Compound & Symmetry & System & Theory & Result & experiment \\
\hline
Nb3Al5 & Pmmm & - & r2SCAN & lattice constant a 3.868 Å; lattice constant b 4.037 Å; lattice constant c 8.324 Å; density 5.285 g/cm³; mean distance to the nearest neighbour 2.759 Å & - \\
Mg4ZnS5 & R3m & - & HSE06 & lattice constant a 3.968 Å; lattice constant c 48.69 Å; density 2.422 g/cm³; mean distance to the nearest neighbour 2.418 Å & - \\
SrW$_{2}$O$_{6}$ & C2/m, #12 & biaxial ε$_{∥}$ = -0.5%, (001) plane & HSE06 & lattice constant a 5.047 Å; lattice constant b 8.759 Å; lattice constant c 5.674 Å; density 7.317 g/cm³; mean distance to the nearest neighbour 1.958 Å; shortest distance from O to its first shell of neighbours 1.868 Å & - \\
CaAuGa6 & P4/mmm & - & PBEsol & lattice constant a 4.422 Å; density 7.022 g/cm³; mean distance to the nearest neighbour 2.643 Å & - \\
LaRhNiZn & R3m, #160 & - & r2SCAN & lattice constant a 4.308 Å; lattice constant c 14.31 Å; density 7.923 g/cm³; mean distance to the nearest neighbour 2.565 Å & - \\
BaGeAs2O8 & C2/m & -3% biaxial strain in the (001) plane & r2SCAN & lattice constant a 7.864 Å; lattice constant b 5.164 Å; lattice constant c 7.957 Å; density 5.038 g/cm³; shortest distance from Ge to its first shell of neighbours 1.829 Å; longest distance from Ge to its first shell of neighbours 1.887 Å & - \\
Hg$_{2}$Zn$_{4}$S$_{5}$Se & R3m, #160 & biaxial ε$_{∥}$ = -1%, (0001) plane & HSE06 & lattice constant a 3.936 Å; lattice constant c 59.30 Å; density 5.647 g/cm³; mean distance to the nearest neighbour 2.380 Å; shortest distance from Se to its first shell of neighbours 2.438 Å; longest distance from Se to its first shell of neighbours 2.619 Å & - \\
Ba2GaAl & R3m & +1.5% biaxial strain in the (0001) plane & r2SCAN & lattice constant a 4.564 Å; lattice constant c 27.76 Å; density 3.694 g/cm³; mean distance to the nearest neighbour 3.099 Å; shortest distance from Al to its first shell of neighbours 2.635 Å; longest distance from Al to its first shell of neighbours 2.635 Å & - \\
MgZn$_{2}$O$_{3}$ & P3m1, #156 & at 15 gigapascals & r2SCAN & lattice constant a 3.137 Å; lattice constant c 7.640 Å; density 5.178 g/cm³; mean distance to the nearest neighbour 1.913 Å; shortest distance from O to its first shell of neighbours 1.904 Å; longest distance from O to its first shell of neighbours 1.925 Å & - \\
LaPdBi & F-43m & - & r2SCAN & lattice constant a 6.925 Å; density 9.087 g/cm³; mean distance to the nearest neighbour 2.999 Å & a = 6.82 Å \\
Li$_{2}$LaAlO$_{4}$ & I$\bar{4}$2m, #121 & biaxial ε$_{∥}$ = +2.4%, (110) plane & r2SCAN & lattice constant a 5.205 Å; lattice constant c 6.819 Å; density 4.386 g/cm³; mean distance to the nearest neighbour 1.909 Å; shortest distance from La to its first shell of neighbours 2.406 Å; longest distance from La to its first shell of neighbours 2.889 Å & - \\
LaAgF$_{4}$ & P4/mmm, #123 & - & HSE06 & lattice constant a 4.073 Å; lattice constant c 5.890 Å; density 5.484 g/cm³; mean distance to the nearest neighbour 2.459 Å & - \\